hexagonal WS2 (tungsten(IV) sulfide) (P6_3/mmc), ε_biax = +1% in the (0001) plane; HSE06@PBE; calculated band gap: 1.33 eV [expt.: WS2 (layered van der Waals crystal, P63/mmc): band gap = 1.4 eV (300 K, ionic liquid-gated ambipolar transistor transfer curves)]
monoclinic ordered YTa0.5Nb0.5O4 (C2), +1.2% axial strain in the [100] direction; PBE; calculated band gap: 3.64 eV
orthorhombic Al3PAs2 (Cmc2_1), +3% axial strain in the [010] direction; RPBE; calculated band gap: 1.61 eV
rooseveltite (bismuth orthoarsenate); B3LYP; calculated band gap: 5.10 eV
monoclinic ordered CdS0.75Se0.25 (Pm); HSE06@PBE; calculated band gap: 1.83 eV
monoclinic TaNbC (P2/m), ε_biax = -1% in the (001) plane; PBEsol; calculated band gap: 0.00 eV
tetragonal CaPb2Zr3O9 (P4mm), under biaxial strain of -1.5% in the (001) plane, other dimensions fixed; PBEsol; calculated band gap: 2.57 eV
rhombohedral KNaBr3 (R-3c); PBE+D4; calculated band gap: 0.00 eV
tetragonal Mn3Co3Pt2 (P4mm), +2.4% [110] uniaxial strain, lateral dimensions fixed; PBE (remark: not the ground state); calculated band gap: 0.00 eV
tetragonal ordered BaTi0.5Zr0.5O3 (P4/mmm), at 3 GPa; PBEsol; calculated band gap: 1.83 eV [expt.: BaTi0.5Zr0.5O3 (alloy, Pm-3m) at ambient pressure: band gap = 3.3 eV (diffuse reflectance)]
rutile hafnium(IV) oxide; HSE06@PBE; calculated band gap: 5.91 eV [expt.: HfO2 (phase not stated): band gap = 5.5 eV (bulk)]
CaZrBi2 (R-3m); PBE; calculated band gap: 0.00 eV
tetragonal GaBP2 (P-4m2); GW (G0W0 from PBE); calculated band gap: 1.22 eV
Hf2SnSiO8 (I-4m2); PBEsol; calculated band gap: 3.30 eV
tetragonal NbCo2Ru (P4/mmm); PBEsol; calculated band gap: 0.00 eV
PtSe2, sheet, on the lattice of PtS2; HSE06@PBE; calculated band gap: 1.50 eV